First-principles data

LAK run on strontium silver antimonide Sr₂AgSb (R3̄m, rhombohedral) finished: volume = 33 Å³ per atom
GGA-PBEsol run on cesium rubidium vanadium nitride CsRbV₂N₄ (F4̄3m, cubic) (remark: doubtful: two programs disagree under PBEsol) finished: mean electronic relative permittivity = 15.58, long-wavelength refractive index (mean over directions) = 3.948
HISS run on Cu₄SnSiS₆ (Cm, monoclinic) finished: volume = 19 Å³ per atom
HSE run on silicon(IV) oxide (C2, monoclinic), uniaxial [100] strain of -1.5% finished: calculated smallest direct gap = 7.558 eV [experiment: unstrained SiO2 (P42/mnm): optical gap 8.75 eV (single crystal, 290 K, optical absorption threshold)]
HSE run on intermetallic Hf₂NiAl₃ (R3̄m, rhombohedral) finished: density of states within about 0.2 eV of the Fermi level = 0.520 states/eV per atom
HSE06+D3(BJ) run on AuGaSSe (P6₃mc, hexagonal) finished: volume = 21 Å³ per atom
PET-MAD-S 1.6+D3(BJ) (machine-learned potential) run on AgCuGa2Se4 (I-42m) finished: elastic constant C44 = 28.82 GPa, Poisson's ratio (Hill average) = 0.348, longitudinal speed of sound in a polycrystal = 4.012 km/s, transverse speed of sound in a polycrystal = 1.939 km/s, elastic Debye temperature = 228.4 K
GGA-PBEsol run on sodium aluminum iodide (I4̄, tetragonal) finished: volume = 45 Å³ per atom [experiment: NaAlI4 (Pnma): volume 41.29 Å³/atom (diffraction)]
OFR2 run on tantalum sulfide Ta₃S (Pm3̄n, cubic) finished: volume = 16 Å³ per atom
HSE run on intermetallic TaW₇ (P4/mmm, tetragonal) (remark: doubtful: it includes the strain energy of another functional's geometry) finished: energy of formation = -0.1 eV per atom
GGA-PBEsol run on thortveitite-type scandium pyrosilicate, +2.4% biaxial strain parallel to (001) finished: energy relative to the unstrained cell = 9.341 meV/atom, mean in-plane stress, positive in tension = 5.350 GPa
SevenNet-0 (machine-learned potential) run on LaY2ZrO (P4/mmm) (remark: doubtful: it relaxed to a cell whose proportions differ from the given one's by over 8%) finished: energy of formation = -1.1 eV per atom
r²SCAN run on ordered TiGe₀.₅Si₁.₅ (Pmm2, orthorhombic) finished: energy of formation = -0.3 eV per atom
PET-OMAD-S (machine-learned potential) run on intermetallic Ti₂AgPdGa₂ (P6̄m2, hexagonal) (remark: without LO-TO splitting) finished: top optical phonon = 257 cm⁻¹
SevenNet-0 (machine-learned potential) run on VCo2Al (Fm-3m) finished: volume = 12 Å³ per atom
HSE run on Sn₄BN₃ (Pm3̄m, cubic) finished: Poisson's ratio (Hill average) = 0.250, longitudinal speed of sound in a polycrystal = 6.011 km/s, transverse speed of sound in a polycrystal = 3.472 km/s, elastic Debye temperature = 479.2 K